Calculated properties

DFT-r2SCAN run on Ga3NAs2 in I-4m2, +1.5% biaxial strain in the (001) plane finished: cell length a = 3.810 Å, c lattice constant = 15.45 Å, mass density = 5.522 g/cc, mean nearest-neighbour distance = 2.261 Å, shortest Ga–neighbor distance in the first coordination shell = 2.122 Å, relative change in the (001) interplanar spacing = -1.430 %
DFT-r2SCAN run on CoTa5 in P2/m finished: cell length a = 4.512 Å, cell parameter along the b axis = 4.494 Å, c lattice constant = 5.468 Å, mass density = 15.84 g/cc, mean nearest-neighbour distance = 2.754 Å, mean nearest-neighbour (NN) distance of cobalt for a coordination number of 8 = 2.758 Å
DFT-r2SCAN run on Br2Cl4Cs2Hf in C2/m finished: cell length a = 12.94 Å, cell parameter along the b axis = 7.432 Å, c lattice constant = 6.189 Å, mass density = 4.162 g/cc, mean nearest-neighbour distance = 2.766 Å, cell angle beta (conventional cell) = 90.77 °
DFT-r2SCAN run on Ir5Mo in Cmmm, under 12 GPa finished: cell length a = 3.820 Å, cell parameter along the b axis = 11.42 Å, c lattice constant = 3.834 Å, mass density = 21.00 g/cc, mean nearest-neighbour distance = 2.666 Å, shortest Ir–neighbor distance in the first coordination shell = 2.652 Å
DFT-r2SCAN run on AuPd3W2 in Pmm2, +2.4% strain applied along the [001] axis finished: cell length a = 2.770 Å, cell parameter along the b axis = 3.945 Å, c lattice constant = 8.442 Å, mass density = 15.91 g/cc, mean nearest-neighbour distance = 2.751 Å, shortest Pd–neighbor distance in the first coordination shell = 2.740 Å
DFT-r2SCAN run on Li2O in P42/mnm finished: cell length a = 4.278 Å, c lattice constant = 3.060 Å, mass density = 1.772 g/cc, mean nearest-neighbour distance = 1.888 Å, mean nearest-neighbour (NN) distance of lithium for a coordination number of 3 = 1.900 Å; vs measured: Li2O (Fm-3m): density = 2 g/cm³ (293 K)
r2SCAN+rVV10 run on ordered GeS0.25Se0.25Te0.5 in Pm finished: cell length a = 4.624 Å, cell parameter along the b axis = 3.924 Å, c lattice constant = 11.23 Å, mass density = 5.351 g/cc, mean nearest-neighbour distance = 2.548 Å, cell angle beta (conventional cell) = 90.51 °
DFT-PBEsol run on KNa2Sb in Fm-3m finished: cell length a = 7.686 Å, mass density = 3.025 g/cc, mean nearest-neighbour distance = 3.328 Å, shortest Na–neighbor distance in the first coordination shell = 3.328 Å, largest Na–ligand distance in the first coordination shell = 3.328 Å; vs measured: a = 7.724 Å (X-ray diffraction)
DFT-HSE06 run on Br2Cl4Cs2Sn in I4/mmm finished: cell length a = 7.728 Å, c lattice constant = 10.65 Å, mass density = 3.583 g/cc, mean nearest-neighbour distance = 2.792 Å, mean nearest-neighbour (NN) separation for bromine = 2.603 Å
DFT-r2SCAN run on NiPdV4 in P2/m finished: cell length a = 3.963 Å, cell parameter along the b axis = 3.243 Å, c lattice constant = 6.348 Å, mass density = 7.901 g/cc, mean nearest-neighbour distance = 2.560 Å, mean nearest-neighbour (NN) distance of nickel for a coordination number of 12 = 2.655 Å
HSE06+D3 run on 1T-HfS2 in P-3m1, at 8 GPa finished: cell length a = 3.510 Å, c lattice constant = 5.402 Å, mass density = 6.990 g/cc, mean nearest-neighbour distance = 2.492 Å, shortest S–neighbor distance in the first coordination shell = 2.492 Å, largest S–ligand distance in the first coordination shell = 2.492 Å; vs measured: HfS2 (P-3m1) at ambient pressure: density = 6.03 g/cm³; HfS2 (hexagonal, P-3m1) at ambient pressure: a = 3.64, c = 5.84 Å
DFT-HSE06 run on ordered Si0.5Ge0.5 in P-3m1, -1.5% (0001) biaxial strain finished: cell length a = 3.848 Å, c lattice constant = 6.484 Å, mass density = 4.022 g/cc, mean nearest-neighbour distance = 2.374 Å, shortest Ge–neighbor distance in the first coordination shell = 2.396 Å, largest Ge–ligand distance in the first coordination shell = 2.407 Å
DFT-r2SCAN run on ordered Ga0.25Al0.75P0.75As0.25 in R3m finished: cell length a = 3.905 Å, c lattice constant = 38.26 Å, mass density = 3.141 g/cc, mean nearest-neighbour distance = 2.377 Å
DFT-r2SCAN run on ordered Cs0.5Rb1.5KAs in P3m1, under 1 GPa finished: cell length a = 5.778 Å, c lattice constant = 10.79 Å, mass density = 3.286 g/cc, mean nearest-neighbour distance = 3.450 Å, shortest As–neighbor distance in the first coordination shell = 3.336 Å, largest As–ligand distance in the first coordination shell = 3.806 Å
DFT-r2SCAN run on CoCrMn2Ta2 in C2/m finished: cell length a = 8.049 Å, cell parameter along the b axis = 4.735 Å, c lattice constant = 4.827 Å, mass density = 12.50 g/cc, mean nearest-neighbour distance = 2.482 Å, cell angle beta (conventional cell) = 122.7 °
DFT-r2SCAN run on Ag2Au in Immm finished: cell length a = 2.880 Å, cell parameter along the b axis = 4.145 Å, c lattice constant = 8.728 Å, mass density = 13.15 g/cc, mean nearest-neighbour distance = 2.880 Å